According to DFT-r2SCAN, Li2NbS3 (space group P-1) has a formation enthalpy of -1.36 eV/atom. At the DFT-r2SCAN level, hexagonal Li<sub>4</sub>Sr<sub>3</sub>CaAs<sub>4</sub> (space group P6<sub>3</sub>mc) shows an optical dielectric constant of 7.69. According to a fit to the RPA's screening (on r2SCAN's bands), LiAgBr2 (space group I41/amd) has a range-separation parameter of the model dielectric function of 1.25 Å⁻¹. According to DFT-r2SCAN, tetragonal LaC2 (space group I4/mmm) has a net spin moment of 0.00 Bohr magnetons per atom. At the DFT-PBEsol level, cubic ScOsIr<sub>6</sub> (space group Fm-3m) shows a crystallographic density D<sub>x</sub> of 20.16 g/cm3 and a total density of states (TDOS) at E<sub>F</sub> of 0.75 per eV per atom. At the DFT-r2SCAN level, hexagonal CaMgGa (space group P-62m) shows a crystallographic density D<sub>x</sub> of 3.07 g/cm3, a decomposition energy ΔE<sub>d</sub> (compound minus competing phases) of -19 meV atom⁻¹, an energy of cohesion of 2.61 eV/atom and a total density of states (TDOS) at E<sub>F</sub> of 0.50 per eV per atom. According to DFT-HSE06, orthorhombic Rb<sub>2</sub>Po<sub>2</sub>O<sub>5</sub> (space group Pba2) has a theoretical E<sub>gap</sub> of 2.29 eV. According to DFT-r2SCAN, tetragonal Sr<sub>2</sub>SnGeO<sub>6</sub> (space group I4/m) has a cell volume per atom of 12.1 Å³ per atom. According to phonons alone in r2SCAN, at 300 K, Zr2Ge2SbTe (space group P4mm) has a r2SCAN electron mean free path at 300 K of 9.0 nm. At the DFT-r2SCAN level, tetragonal KN<sub>3</sub> shows a net spin moment of 0.00 Bohr magnetons per atom. According to DFT-PBEsol, MgPtGe (space group F-43m) (wavelength: 633, thickness: 10) has a C* (CIE L*C*h) of 45, a total solar absorptance of a smooth, flat surface of 27 %, a luminous transmittance T<sub>lum</sub> at a film thickness of 10 nm of 60 % and a width of the spectral range with hyperbolic behavior of 0.00 eV. According to r2SCAN+rVV10, from the optical spectrum, trigonal YScSCl<sub>2</sub> (space group P3m1) has an intraband plasma energy ħω_p of 2.96 eV. At the DFT-r2SCAN level, ScSeI (space group Pmmn) shows an E<sub>g</sub>^dir (r2SCAN starting bands) of 1.65 eV. At the r2SCAN+D4 level, orthorhombic AlSeBr (space group Pmn2<sub>1</sub>) shows a lowest optical phonon frequency of 46 1/cm, a highest optical phonon frequency for q → 0 including the nonanalytic term of 470 1/cm, a total width of the hyperbolic bands of 106 1/cm and a lowest polar phonon frequency of 60 1/cm. At the PBEsol, Reuss's bound at 300 K level, cubic Ce<sub>4</sub>PdTl<sub>12</sub> (space group Im-3m) shows a Reuss lower bound on the bulk modulus at T = 300 K from GGA-PBEsol of 54.5 GPa. According to DFT-r2SCAN, tetragonal PdAu<sub>2</sub> (space group I4/mmm) has a cell volume per atom of 16.6 Å³ per atom. According to DFT-PBEsol, Pt2CuZn (space group Fm-3m) has a crystallographic density D<sub>x</sub> of 15.96 g/cm3 and a total density of states (TDOS) at E<sub>F</sub> of 0.17 per eV per atom. According to r2SCAN+rVV10, CoScO3 (space group R3c) has a net spin moment of 0.00 Bohr magnetons per atom. According to DFT-r2SCAN, tetragonal BaNd<sub>3</sub>ON<sub>3</sub> (space group P4/mmm) (remark: 4f moments left out) has a net spin moment of 0.00 Bohr magnetons per atom. At the DFT-r2SCAN level, orthorhombic MoCoB (space group Pnma) shows a crystallographic density D<sub>x</sub> of 9.11 g/cm3, a decomposition energy ΔE<sub>d</sub> (compound minus competing phases) of 5 meV atom⁻¹, an energy of cohesion of 5.90 eV/atom and a total density of states (TDOS) at E<sub>F</sub> of 0.26 per eV per atom. According to r2SCAN, averaged at 300 K, NaLiHgS2 (space group P3m1) has an avg. m<sub>h</sub>* of 1.65 mₑ. According to PBEsol, for the best-conducting or the mean polarisation, cubic PdTe (space group Fm-3m) (wavelength: 633, thickness: 10) has a first plasmon energy E<sub>p</sub> (best-conducting or mean polarisation) of 17.15 eV. At the PBE with spin-orbit coupling, by independent particles and with the shift to HSE06's gap, at 589 nm level, TlLu(SO4)2 (space group R-3) (gap: HSE06, wavelength: 589, thickness: 500) shows a refractive index n at 589 nm with SOC (below the direct band gap) of 1.79 and an optical birefringence at λ = 589 nm (spin-orbit interaction included, provided ħω is below the direct bandgap) of 0.001. According to DFT-r2SCAN, orthorhombic Zr<sub>3</sub>Cu<sub>4</sub>Si<sub>4</sub> (space group Immm) has a net spin moment of 0.00 Bohr magnetons per atom. At the r2SCAN+rVV10 level, Rb2PdI2Br4 (space group I4/mmm) shows a static ε<sub>r</sub> of 24.6. In the lab, HgIBr (alloy, Cmc21) shows a band gap of 2.7 eV (approximate absorption edge from UV-vis diffuse reflectance). According to DFT-HSE06, orthorhombic HgIBr (space group I2<sub>1</sub>2<sub>1</sub>2<sub>1</sub>) has a theoretical E<sub>gap</sub> of 2.49 eV. According to DFT-r2SCAN, Li2AlCl5 (space group P-1) has an optical dielectric constant of 2.70. According to DFT-r2SCAN, ZrCuGa2 (space group P4/mmm) has a theoretical E<sub>gap</sub> of 0.00 eV. According to DFT-r2SCAN, trigonal CaCd<sub>2</sub>P<sub>2</sub> (space group P-3m1) has an optical dielectric constant of 9.92, a frequency of the lowest-lying optic mode at the zone centre of 77 1/cm, a highest optical phonon frequency for q → 0 including the nonanalytic term of 309 1/cm and a mean polar phonon frequency of 193 1/cm. According to DFT-r2SCAN, rhombohedral CsZr<sub>3</sub>Bi<sub>3</sub>Te (space group R-3m) has a crystallographic density D<sub>x</sub> of 7.39 g/cm3, a decomposition energy ΔE<sub>d</sub> (compound minus competing phases) of 93 meV atom⁻¹, an energy of cohesion of 3.96 eV/atom and a total density of states (TDOS) at E<sub>F</sub> of 0.39 per eV per atom. At the r2SCAN, for the best-conducting or the mean polarisation level, orthorhombic PtZnSi (space group Pnma) shows a first plasmon energy E<sub>p</sub> (best-conducting or mean polarisation) of 19.24 eV. According to DFT-r2SCAN, tetragonal NaLi<sub>2</sub>AlAs<sub>2</sub> (space group I-42d) has a r2SCAN electronic dielectric constant of 7.13.